| Crystal | Space group | System | Theory | Result | expt. |
|---|---|---|---|---|---|
| moncheite (PtTe2) | - | - | PBE+D3(BJ) | lattice constant a 4.044 Å; lattice constant c 5.080 Å; density 10.39 g/cm³; mean distance to the nearest neighbour 2.700 Å | a = 4.01, c = 5.2 Å (CdI2 type (C6)), density 10.16 g/cm³ (moncheite) |
| SnGe | P63/mmc | at p = 4.5 GPa | DFT-PBE | lattice constant a 3.845 Å; lattice constant c 7.191 Å; density 6.901 g/cm³; mean distance to the nearest neighbour 2.857 Å | - |
| AlGa2P3 | Imm2 | at p = 8 GPa | DFT-r2SCAN | lattice constant a 3.765 Å; lattice constant b 11.29 Å; lattice constant c 5.319 Å; density 3.810 g/cm³; mean distance to the nearest neighbour 2.303 Å | - |
| Ga2AlAs3 | P3m1 | - | DFT-PBEsol | lattice constant a 4.024 Å; lattice constant c 9.846 Å; density 4.706 g/cm³; mean distance to the nearest neighbour 2.461 Å; shortest distance from Ga to its first shell of neighbours 2.461 Å; longest distance from Ga to its first shell of neighbours 2.469 Å | - |
| MnCoNi2 | Pmmm | +1% biaxial strain parallel to (010) | DFT-PBEsol | lattice constant a 2.486 Å; lattice constant b 3.468 Å; lattice constant c 4.989 Å; density 8.929 g/cm³; mean distance to the nearest neighbour 2.453 Å; shortest distance from Ni to its first shell of neighbours 2.435 Å | - |
| wurtzite InSb | P63mc | - | DFT-PBEsol | lattice constant a 4.600 Å; lattice constant c 7.568 Å; density 5.666 g/cm³; mean distance to the nearest neighbour 2.822 Å; shortest distance from In to its first shell of neighbours 2.822 Å; longest distance from In to its first shell of neighbours 2.830 Å | InSb (F-43m): density 5.78 g/cm³ (300 K); InSb (P63mc): a = 4.571, c = 7.522 Å (nanostructure, X-ray diffraction) |
| TiIn3O6 | R3 | - | DFT-PBE | lattice constant a 5.519 Å; lattice constant c 14.58 Å; density 6.327 g/cm³; mean distance to the nearest neighbour 2.078 Å | - |
| RhAl3 | Pm-3m | under uniaxial strain of +1% in the [111] direction | DFT-PBEsol | lattice constant a 3.856 Å; density 5.325 g/cm³; mean distance to the nearest neighbour 2.715 Å; shortest distance from Rh to its first shell of neighbours 2.715 Å; longest distance from Rh to its first shell of neighbours 2.739 Å; mean transverse strain -0.331 % | - |
| CaZn2Sb2 | P-3m1 | at p = 2 GPa | DFT-PBE | lattice constant a 4.440 Å; lattice constant c 7.349 Å; density 5.484 g/cm³; mean distance to the nearest neighbour 2.790 Å; shortest distance from Zn to its first shell of neighbours 2.694 Å; longest distance from Zn to its first shell of neighbours 2.781 Å | CaZn2Sb2 (trigonal CaAl2Si2 type, P-3m1) at ambient pressure: a = 4.434, c = 7.449 Å (173 K, single crystal x-ray diffraction) |
| TiPt3S6Se2 | P3m1 | - | PBE+D3(BJ) | lattice constant a 3.580 Å; lattice constant c 20.00 Å; density 7.357 g/cm³; mean distance to the nearest neighbour 2.428 Å; shortest distance from Se to its first shell of neighbours 2.473 Å; longest distance from Se to its first shell of neighbours 2.479 Å | - |
| rocksalt GeSe | - | - | DFT-PBEsol | lattice constant a 5.556 Å; density 5.870 g/cm³; mean distance to the nearest neighbour 2.778 Å | a = 5.73 Å (high-temperature cubic B1); GeSe (orthorhombic, Pnma): density 5.6 g/cm³ (298 K) |
| NaCo2F7 | C2/c | - | PBE+U | lattice constant a 18.27 Å; lattice constant b 5.037 Å; lattice constant c 5.511 Å; β of the conventional cell 94.40 ° | - |
| Mo3ReS8 | Imm2 | -1% biaxial strain parallel to (001) | PBE+D3(BJ) | lattice constant a 3.102 Å; lattice constant b 23.86 Å; lattice constant c 5.469 Å; density 5.994 g/cm³; mean distance to the nearest neighbour 2.388 Å; shortest distance from Re to its first shell of neighbours 2.373 Å | - |
| PdAu | R-3m | -1.5% biaxial strain in the (10-10) plane | DFT-PBEsol | lattice constant a 2.847 Å; lattice constant c 13.52 Å; density 16.21 g/cm³; mean distance to the nearest neighbour 2.775 Å; shortest distance from Au to its first shell of neighbours 2.775 Å; longest distance from Au to its first shell of neighbours 2.847 Å | - |
| Ge2STe | P4/mmm | - | DFT-PBE | lattice constant a 4.068 Å; lattice constant c 5.756 Å; density 5.316 g/cm³; mean distance to the nearest neighbour 2.876 Å | - |
| K2ReCl3Br3 | R3m | - | DFT-PBE | lattice constant a 7.350 Å; lattice constant c 17.81 Å; density 3.651 g/cm³; mean distance to the nearest neighbour 2.702 Å; shortest distance from Re to its first shell of neighbours 2.373 Å; longest distance from Re to its first shell of neighbours 2.529 Å | - |
| Ni3Cu3Sn2 | Pm | +3% biaxial strain parallel to (001) | DFT-PBE | lattice constant a 4.818 Å; lattice constant b 4.446 Å; lattice constant c 5.270 Å; density 8.886 g/cm³; mean distance to the nearest neighbour 2.597 Å; shortest distance from Sn to its first shell of neighbours 2.616 Å | - |
| Ba4SbNbS8 | C2/m | under uniaxial strain of -2.4% in the [010] direction | DFT-PBE | lattice constant a 16.69 Å; lattice constant b 4.844 Å; lattice constant c 10.09 Å; density 4.363 g/cm³; mean transverse strain 0.512 % | - |
| MoMn5Ir2 | Amm2 | -1.6% biaxial strain parallel to (010) | DFT-PBEsol | lattice constant a 4.027 Å; lattice constant b 5.287 Å; lattice constant c 8.852 Å; density 13.31 g/cm³; mean distance to the nearest neighbour 2.458 Å; shortest distance from Mn to its first shell of neighbours 2.420 Å | - |
| δ-MoN | P63mc | - | DFT-PBEsol | lattice constant a 5.678 Å; lattice constant c 5.628 Å; density 9.296 g/cm³; mean distance to the nearest neighbour 2.133 Å; shortest distance from Mo to another atom 2.120 Å | a = 5.725, c = 5.608 Å (hexagonal, superstructure cell with doubled axes); MoN (hexagonal): density 9.2 g/cm³ (298 K) |
| AgInPCl | P-6m2 | at 4 GPa | DFT-PBE | lattice constant a 4.529 Å; lattice constant c 5.483 Å; density 4.929 g/cm³; mean distance to the nearest neighbour 2.615 Å; shortest distance from P to its first shell of neighbours 2.615 Å; longest distance from P to its first shell of neighbours 2.741 Å | - |
| TaW2 | Fmmm | -1.2% biaxial strain parallel to (001) | DFT-PBE | lattice constant a 3.177 Å; lattice constant b 4.519 Å; lattice constant c 13.78 Å; density 18.42 g/cm³; mean distance to the nearest neighbour 2.746 Å; shortest distance from W to its first shell of neighbours 2.737 Å | - |
| HfZrO4 | Pban | - | DFT-PBE | lattice constant a 5.108 Å; lattice constant b 5.261 Å; lattice constant c 5.108 Å; density 8.074 g/cm³; mean distance to the nearest neighbour 2.074 Å; shortest distance from Zr to its first shell of neighbours 2.078 Å | - |
| Zr2VRu3Si3 | Amm2 | under uniaxial strain of +4.5% in the [001] direction | DFT-PBEsol | lattice constant a 3.530 Å; lattice constant b 11.08 Å; lattice constant c 6.919 Å; density 7.620 g/cm³; mean distance to the nearest neighbour 2.517 Å; shortest distance from Si to its first shell of neighbours 2.354 Å | - |